ordered Mg0.5Zn0.5O (#156), ε = -1.5% along [1-100], all other strain components zero by GGA-PBE → mean distance to the closest neighbouring atom 1.984 Å, minimum first-shell distance around Zn 1.999 Å, first-shell Zn bond distance (max.) 2.001 Å
AlSbP2Br2 (#10), with the lattice vectors of AlSbP2Cl2 by GGA-PBEsol → mean distance to the closest neighbouring atom 2.402 Å, Br-site bond length averaged over the 4 nearest neighbours 2.754 Å
matlockite (PbFCl), -3% biaxial strain parallel to (100), zero out-of-plane strain by GGA-PBEsol → mean distance to the closest neighbouring atom 2.649 Å, minimum first-shell distance around Cl 3.005 Å, first-shell Cl bond distance (max.) 3.484 Å
lanthanum aluminate (#74), shear strain of +3.38% between the [100] and [010] directions by GGA-PBEsol → mean distance to the closest neighbouring atom 2.015 Å, minimum first-shell distance around O 1.896 Å, first-shell O bond distance (max.) 1.907 Å
alpha-tin (#227) by DFT-LDA → mean distance to the closest neighbouring atom 2.803 Å, unit-cell edge length a 6.474 Å, Sn-site bond length averaged over the 4 nearest neighbours 2.803 Å; vs experimental value: a = 6.489 Å (diamond structure)
AlVTe4 (P-6m2), on the lattice of GaVTe4 by PBE+D3(BJ) → mean distance to the closest neighbouring atom 2.742 Å, Al-site bond length averaged over the 6 nearest neighbours 2.774 Å
LaOBiS2, two-dimensional (2D) nanosheet, under an in-plane biaxial strain of -0.8% by GGA-PBE → mean distance to the closest neighbouring atom 2.526 Å, thickness excluding van der Waals radii 11.38 Å, minimum first-shell distance around S 2.508 Å, first-shell S bond distance (max.) 2.864 Å
K2Zn6O7 (#136), +1.5% biaxial strain parallel to (100), zero out-of-plane strain by r²SCAN → mean distance to the closest neighbouring atom 2.053 Å, minimum first-shell distance around O 1.878 Å, first-shell O bond distance (max.) 2.100 Å
Hf2Ti2C3N (R-3m), +2% biaxial strain in the (0001) plane, other dimensions held by GGA-PBEsol → mean distance to the closest neighbouring atom 2.231 Å, minimum first-shell distance around Hf 2.233 Å, first-shell Hf bond distance (max.) 2.310 Å
PbGe2Se3 (#164), with the lattice vectors of PbSn2Se3 by GGA-PBE → mean distance to the closest neighbouring atom 3.021 Å, Ge-site bond length averaged over the 6 nearest neighbours 2.990 Å
Ge, sheet by GGA-PBEsol → mean distance to the closest neighbouring atom 2.332 Å, thickness excluding van der Waals radii 0.000 Å, unit-cell edge length a 4.040 Å, Ge-site bond length averaged over the 3 nearest neighbours 2.332 Å
MnFe2Ni9 (P-3m1), +1.5% biaxial strain in the (0001) plane, other dimensions held by GGA-PBEsol → mean distance to the closest neighbouring atom 2.474 Å, minimum first-shell distance around Fe 2.476 Å, first-shell Fe bond distance (max.) 2.508 Å
rock salt lithium hydride, -3% biaxial strain parallel to (111), zero out-of-plane strain by GGA-PBEsol → mean distance to the closest neighbouring atom 1.947 Å, minimum first-shell distance around H 1.947 Å, first-shell H bond distance (max.) 1.947 Å
Fe4CoPt5 (P4/mmm), -2.25% uniaxial strain along [100], other dimensions held by GGA-PBEsol → mean distance to the closest neighbouring atom 2.615 Å, minimum first-shell distance around Pt 2.615 Å, first-shell Pt bond distance (max.) 2.676 Å
In2Ga2Al3As7 (#119), with the lattice vectors of In2Ga2Al3P7 by GGA-PBEsol → mean distance to the closest neighbouring atom 2.393 Å, As-site bond length averaged over the 4 nearest neighbours 2.415 Å
ordered Ga0.5Al0.5As (#156), +1.5% biaxial strain parallel to (0001), zero out-of-plane strain by GGA-PBEsol → mean distance to the closest neighbouring atom 2.485 Å, minimum first-shell distance around As 2.483 Å